Calculated properties

Co7Pb in I4/mmm, tetragonal | MACE-MPA-0 (machine-learned potential) | volume 13 Å³/atom
Ti2TaSn in P42/mmc, tetragonal, (001) biaxial strain, ε = +2% | r²SCAN | volume 19 Å³/atom
C32H16O6 in P21/c, at 1 GPa | r2SCAN+D3(BJ) | volume 9 Å³/atom; vs observed: C32H16O6 (P21/c) at ambient pressure: volume = 10.56 Å³/atom (diffraction)
C4H9PO4S in Pc, monoclinic | rVV10 | volume 11 Å³/atom
Co3Ni2Si5 in C2/m, monoclinic | MACE-MPA-0 (machine-learned potential) | volume 11 Å³/atom
Sn3Ge6C in R3m | PET-OMAD-S (machine-learned potential) | volume 24 Å³/atom
PdIr6Sn4 in P3m1 | PET-OMat-S (machine-learned potential) | volume 18 Å³/atom
Sn5Pb3Si2 in Imm2, -4.5% biaxial strain in the (010) plane | SevenNet-0 (machine-learned potential) (remark: doubtful: it relaxed to a cell whose proportions differ from the given one's by over 8%) | volume 34 Å³/atom
CsFe2P2 in I4/mmm, tetragonal | GGA-PBEsol | volume 20 Å³/atom
GeH2ClI in Pna21, orthorhombic | r2SCAN+D3(BJ) | volume 24 Å³/atom
AuAlTe2 in I-42d, tetragonal | PBEsol+D3(BJ) | volume 29 Å³/atom
C11H13ClN2O in P-1, triclinic, [100] axis strained uniaxially by +1% | rVV10 | volume 9 Å³/atom; vs observed: unstrained C11H13ClN2O (P-1): volume = 9.93 Å³/atom (296 K, diffraction)
NaCa2Ga4 in Immm, orthorhombic, (100) biaxial strain, ε = -0.75% | GGA-PBEsol | volume 23 Å³/atom
LaNiO4 in P-1, triclinic | GGA-PBEsol | volume 13 Å³/atom
NbMoSiC3 in P3m1, trigonal | r²SCAN | volume 13 Å³/atom
Ba3SrFe2Se9 in P3m1 | HSE (remark: not the ground state) | volume 30 Å³/atom
BaAg2HfSe4 in I222 | HSE | volume 29 Å³/atom
AuNi2InSn4 in P-3m1, trigonal, (11-20) biaxial strain, ε = -1% | HSE12 | volume 20 Å³/atom
Ti4MnSe8 in R-3m, rhombohedral | r²SCAN (remark: doubtful) | volume 22 Å³/atom
Cu2SiSe3 in Cc, monoclinic | PET-OMat-S (machine-learned potential) | volume 21 Å³/atom
Hf4ZrN4 in I4/m, -1% biaxial strain in the (001) plane | HSE | volume 13 Å³/atom
21R-SiC in R3m, rhombohedral | GFN1-xTB (tight binding) | volume 11 Å³/atom; vs observed: SiC (P3m1): volume = 10.35 Å³/atom (diffraction)
delafossite AgInO2 in R-3m, -2% biaxial strain in the (11-20) plane | HSE | volume 15 Å³/atom; vs observed: unstrained AgInO2 (R-3m): volume = 14.63 Å³/atom (diffraction)
RhBiSe in P213, cubic, P = 3 GPa | revTPSS | volume 20 Å³/atom
Co2FeGa in Fm-3m, cubic | revTPSS | volume 11 Å³/atom; vs observed: volume = 11.80 Å³/atom (diffraction)
Zr2NiGeSi in C2/m, +2.4% biaxial strain in the (001) plane | HSE | volume 17 Å³/atom
Ti2ZnN in Cmcm, orthorhombic | PET-OMat-S (machine-learned potential) | volume 13 Å³/atom
Y3RhAgPdGa3 in P-6, hexagonal, [11-20] axis strained uniaxially by -1.5% | CHGNet 0.3.0 (machine-learned potential) | volume 20 Å³/atom
SrCaGeO4 in Cmcm, orthorhombic | rigid-ion Morse (force field) | volume 12 Å³/atom
Cd4Zn2S3Te3 in Cm, +0.5% biaxial strain in the (001) plane | Stillinger-Weber (force field) | volume 27 Å³/atom
ZnInGaSe3Te in P1, triclinic, [100] axis strained uniaxially by +1.2% | GGA-PBEsol | volume 27 Å³/atom
3R graphite (C), [1-100] axis strained uniaxially by -1.2% | rev-vdW-DF2 (remark: doubtful: the cells may differ in a second way, such as a distortion that only some of them made, so their differences needn't come from the stated change) | volume 9 Å³/atom; vs observed: unstrained C (R-3m): volume = 8.74 Å³/atom (diffraction)